Simulation summary

Formula	Symmetry	Method	Volume [Å³/atom]	experimental value
gamma-CsPbI3	Pnma	PBE+D3	47	volume 44.51 Å³/atom (295 K, diffraction)
α-Ta	-	DFT (PBEsol)	18	volume 18.06 Å³/atom (diffraction)